| Compound | Symmetry | Case | experiment | Method | Remark | Result |
|---|---|---|---|---|---|---|
| GaScB<sub>2</sub>N<sub>4</sub> | P-42m | ε = +1.6% along [110], all other strain components zero | - | PBE | - | conduction-band effective mass 1.02 mₑ |
| AlGaCu<sub>2</sub>O<sub>4</sub> | P2/m | - | - | PBEsol | - | conduction-band effective mass 0.57 mₑ |
| SnGe<sub>7</sub>Si<sub>4</sub> | P3m1 | biaxial ε<sub>∥</sub> = +3%, (0001) plane | - | LDA | - | V/N 23.0 A^3/atom |
| LiCrSSe | R3m | - | - | PET-OMat-S (machine-learned potential) | - | V/N 17.2 A^3/atom |
| SrNbSbS6 | P312 | -1.5% uniaxial strain along [0001] | - | PBEsol | - | energy difference ΔE with respect to the unstrained lattice 0.540 meV per atom; uniaxial stress σ (positive in tension) -0.348 GPa |
| Co<sub>6</sub>WTa | P4/mmm | - | - | PBE | doubtful | net magnetic moment μ 0.12 μB/atom |
| Pd<sub>2</sub>TiZrSi<sub>4</sub> | Pm | biaxial ε<sub>∥</sub> = +2%, (100) plane | - | LDA (VWN) | - | near-Fermi-level density of states (DOS, window half-width ≈ 0.2 eV) 0.317 states/eV per atom |
| cubic SrSi<sub>2</sub> | - | - | SrSi2 (I41/amd): formation enthalpy -120.9 kJ/mol (298 K, Knudsen effusion mass spectrometry and weight loss) | PBEsol | - | ΔH<sub>f</sub> -0.41 eV atom⁻¹ |
| Zn<sub>5</sub>CoO<sub>6</sub> | P3m1 | (0001) in-plane biaxial strain of +2%, no out-of-plane cell relaxation | - | PBEsol | - | largest local magnetic moment (spin contribution) 2.541 Bohr magnetons; energy difference ΔE with respect to the unstrained lattice 8.676 meV per atom; average in-plane normal stress (+ tensile, − compressive) 5.996 GPa |
| ordered Mg<sub>0.5</sub>Cd<sub>0.5</sub>S | R3m | biaxial ε<sub>∥</sub> = -1.5%, (10-10) plane | - | PBE | - | V/N 24.5 A^3/atom |
| GaInAsSb | Pmm2 | biaxial ε<sub>∥</sub> = -1.5%, (001) plane | - | PET-OMAD-S (machine-learned potential) | - | lowest q = 0 optical phonon frequency ν<sub>opt</sub> (minus sign if imaginary) 47.08 cm⁻¹ |
| NbHf<sub>5</sub>C<sub>6</sub> | C2/m | - | - | TPSS | doubtful: it includes the strain energy of another functional's geometry | ΔH<sub>f</sub> -1.07 eV atom⁻¹ |
| ZrTeO<sub>4</sub> | Cmmm | - | - | GW (G₀W₀@PBE) | - | theoretical bandgap energy 1.88 eV |
| PdRh<sub>2</sub>Fe | P4mm | with the lattice vectors of FeCo<sub>2</sub>Pd | - | PBEsol | - | net magnetic moment μ 0.65 μB/atom |
| SnNiCu<sub>2</sub>S<sub>4</sub> | Fmm2 | - | - | WC | - | V/N 18.7 A^3/atom |
| NbVO<sub>4</sub> | Pmmm | biaxial ε<sub>∥</sub> = +1.5%, (001) plane | - | SevenNet-l3i5 (machine-learned potential) | - | V/N 11.9 A^3/atom |
| ZnLiKS<sub>2</sub> | I-4m2 | - | - | WC | - | ΔH<sub>f</sub> -1.16 eV atom⁻¹ |
| SnAl<sub>2</sub>Zr | Pmm2 | - | - | r2SCAN+rVV10 | - | near-Fermi-level density of states (DOS, window half-width ≈ 0.2 eV) 0.381 states/eV per atom |
| ordered MnS<sub>0.5</sub>Te<sub>0.5</sub> | P-6m2 | shear strain of +2.4% between the [11-20] and [0001] directions | - | PBE | doubtful | near-Fermi-level density of states (DOS, window half-width ≈ 0.2 eV) 0.137 states/eV per atom |
| PdNi6Cu2Sn3 | P-3m1 | at 4.5 GPa | - | PBEsol | - | unit cell dimension a 4.159 Å; unit-cell parameter c 10.23 Å; theoretical density 10.20 g/cc; average distance from each atom to its closest neighbor 2.503 Å; minimum first-shell coordination distance d<sub>min</sub> of Ni 2.480 Å; first-shell Ni bond distance (max.) 3.103 Å |
| NbTa<sub>6</sub>C<sub>7</sub> | Immm | - | - | LDA | - | near-Fermi-level density of states (DOS, window half-width ≈ 0.4 eV) 0.325 states/eV per atom |
| WNb<sub>2</sub>RuC<sub>4</sub> | Pmm2 | - | - | MACE-MPA-0 (machine-learned potential) | - | V/N 10.7 A^3/atom |
| B1 ScS | - | - | - | LAK | - | near-Fermi-level density of states (DOS, window half-width ≈ 0.2 eV) 0.536 states/eV per atom; Fermi velocity averaged over the Fermi surface 7.309 10⁵ m/s |
| SnSi3C2Ge2 | Cm | - | - | PET-MAD-S 1.6 (machine-learned potential) | doubtful: it relaxed to a cell whose proportions differ from the given one's by over 8% | V/N 16.0 A^3/atom |
| MoSe2 | - | sheet, +2.4% uniaxial strain in its plane, at right angles to a shortest lattice vector | - | rSCAN | - | EA 4.23 eV |
| CoY<sub>2</sub>SrO<sub>5</sub> | Immm | biaxial ε<sub>∥</sub> = +2.4%, (001) plane | - | PET-OMat-S (machine-learned potential) | - | energy difference ΔE with respect to the unstrained lattice 10.50 meV per atom; average in-plane normal stress (+ tensile, − compressive) 4.932 GPa |
| PbFeO2 | P4/mmm | - | - | LDA | - | theoretical bandgap energy 0.00 eV |
| alpha-PbO | - | - | - | r2SCAN+rVV10 | - | conduction-band effective mass 0.32 mₑ |
| Hg<sub>4</sub>CsAs<sub>3</sub> | P4/mmm | - | - | PET-MAD-S 1.6 (machine-learned potential) | doubtful: it relaxed to a cell whose proportions differ from the given one's by over 8% | ΔH<sub>f</sub> -0.02 eV atom⁻¹ |
| AuNaCs<sub>2</sub>Cl<sub>6</sub> | I4/mmm | pressure: 6 GPa | - | PBE | - | conduction-band effective mass 0.75 mₑ |
| wurtzite GaP | P6<sub>3</sub>mc | - | GaP (F-43m): volume 20.24 Å³/atom (diffraction) | r2SCAN | - | V/N 20.6 A^3/atom |
| HfNb4N5 | I4/mmm | +1.5% uniaxial strain along [001] | - | MACE-MPA-0 (machine-learned potential) | - | energy difference ΔE with respect to the unstrained lattice 2.631 meV per atom; uniaxial stress σ (positive in tension) 4.960 GPa |